Within vdW-DF, ordered HgS<sub>0.5</sub>Se<sub>0.5</sub> [P3m1, #156] (+2% uniaxial strain parallel to [0001]) is found to have a lowest q = 0 optical phonon frequency ν<sub>opt</sub> (minus sign if imaginary) of 25.32 cm⁻¹.

IrCo [P6<sub>3</sub>/mmc, #194] (+3.6% equibiaxial strain in (0001)) was studied in DFT-PBEsol (remark: not the ground state), where its net magnetic moment μ equals 1.08 μ_B/atom.

ordered In<sub>0.5</sub>Ga<sub>0.5</sub>S [P-6m2, #187] ((0001) plane strained biaxially by +4.5%, remaining dimensions unchanged) was studied in PBE0@PBE, where its calculated minimum direct energy gap equals 1.766 eV.

Within rigid-ion Morse (force field), Ruddlesden-Popper Ba<sub>2</sub>SnO<sub>4</sub> [I4/mmm, #139] (-3.6% equibiaxial strain in (001)) is found to have a lowest q = 0 optical phonon frequency ν<sub>opt</sub> (minus sign if imaginary) of 89.98 cm⁻¹.

SrC<sub>2</sub>-II (-2% uniaxial strain parallel to [001]) was studied in DFT-PBE, where its strain energy E<sub>s</sub> equals 0.443 meV per atom and its uniaxial tensile stress (negative in compression) equals -0.317 GPa.

Within DFT-PBE, Cd<sub>2</sub>Bi [P6<sub>3</sub>/mmc, #194] (P = 3 GPa) (remark: doubtful) is found to have a density of electronic states g(E) within roughly 0.2 eV on either side of the Fermi level of 0.469 states/eV per atom.

RbPt<sub>2</sub>S<sub>3</sub> [R-3m, #166] (lattice parameters set to KPt<sub>2</sub>S<sub>3</sub> values) was studied in DFT-r2SCAN, where its average distance from each atom to its closest neighbor equals 2.502 Å and its average Rb-site bond length (6 nearest neighbors) equals 3.337 Å.

Ru<sub>2</sub>FeNiSi<sub>8</sub> [R3m, #160] was studied in SevenNet-l3i5 (machine-learned potential), where its enthalpy of formation equals -0.41 eV per atom.

InGa<sub>2</sub>N<sub>2</sub>As [P3m1, #156] was studied in PET-OMat-S (machine-learned potential), where its compression modulus equals 94 GPa.

Mg2PrCu9 [P63/mmc] was studied in DFT (LDA), where its enthalpy of formation equals -0.13 eV per atom.

defect chalcopyrite HgGa<sub>2</sub>Se<sub>4</sub> (-1% equibiaxial strain in (001)) was studied in DFT-r2SCAN, where its cell length a equals 5.753 Å, its unit cell dimension c equals 10.97 Å, its D<sub>calc</sub> equals 5.999 g cm⁻³, its average distance from each atom to its closest neighbor equals 2.457 Å, its shortest Ga nearest-neighbour distance equals 2.420 Å and its maximum distance from Ga to its first-shell neighbors equals 2.427 Å. As measured, unstrained HgGa2Se4 (defect chalcopyrite, I-4) has a = 5.715, c = 10.78 Å (298 K) and a density of 6.18 g/cm³.

CoAgGa [P3m1] (spins alternating (0001) planes) was studied in DFT-PBE, where its D<sub>calc</sub> equals 8.827 g cm⁻³ and its average distance from each atom to its closest neighbor equals 2.560 Å.

ordered Ba<sub>0.5</sub>Sr<sub>0.5</sub>TiO<sub>3</sub> [R3m, #160] (-2% equibiaxial strain in (0001)) was studied in PBE+U, where its hole effective mass m<sub>h</sub>* harmonically averaged over directions equals 1.128 m₀.

Within PW91, rutile TiO<sub>2</sub> is found to have a calculated minimum direct energy gap of 1.867 eV. In experiments on it, the smallest direct gap is 3.2 eV (rutile).

ordered Ga<sub>0.5</sub>Al<sub>0.5</sub>P [P3m1, #156] (P = 4 GPa) was studied in DFT-r2SCAN, where its lowest q = 0 optical phonon frequency ν<sub>opt</sub> (minus sign if imaginary) equals 71.99 cm⁻¹.

Ba<sub>2</sub>SrSn<sub>3</sub>O<sub>9</sub> [P-3m1, #164] was studied in DFT-PBE, where its electron band mass equals 0.14 m₀.

Ni<sub>5</sub>Mg<sub>4</sub>Ga [P4/m, #83] was studied in DFT (LDA) (remark: doubtful: it includes the strain energy of another functional's geometry), where its enthalpy of formation equals -0.19 eV per atom.

Within DFT-PBE, CuSnO3 [C2/m] is found to have a density of electronic states g(E) within roughly 0.2 eV on either side of the Fermi level of 0.426 states/eV per atom, a degree of spin polarisation around E<sub>F</sub> of -81.35 % and a max. atomic spin moment m<sub>s</sub> of 0.594 μB.

Within DFT-PBE, MnPtTe<sub>2</sub> [Imm2, #44] is found to have a calculated E<sub>gap</sub> of 0.00 eV.

Within PW91, Cs<sub>2</sub>CuF<sub>6</sub> [Fm-3m, #225] (-4.5% equibiaxial strain in (001)) is found to have a volume per atom of 19.6 Å3/atom. When unstrained Cs2CuF6 (Fm-3m) is measured, the volume is 19.41 Å³/atom (diffraction).

Within bond-order (force field), Cd<sub>6</sub>Te<sub>5</sub>Se [P31m, #157] (+0.8% equibiaxial strain in (0001)) is found to have a volume per atom of 33.2 Å3/atom.

Within PET-MAD-S 1.6 (machine-learned potential), LiInTe<sub>2</sub> [P3m1, #156] (+2.25% equibiaxial strain in (0001)) is found to have a lowest q = 0 optical phonon frequency ν<sub>opt</sub> (minus sign if imaginary) of 31.98 cm⁻¹.

Within BLYP, In2S3 [R-3c] (+0.8% biaxial strain in the (0001) plane) (remark: without LO-TO splitting) is found to have an ω<sub>max</sub>(Γ) of 290 cm⁻¹. In experiments on unstrained In2S3 (beta, I41/amd), the highest zone-centre phonon is 368 cm⁻¹ (300 K, Raman).

Within DFT-PBEsol, ordered PbTe<sub>0.5</sub>S<sub>0.5</sub> [R-3m, #166] is found to have a lowest q = 0 optical phonon frequency ν<sub>opt</sub> (minus sign if imaginary) of 55.69 cm⁻¹.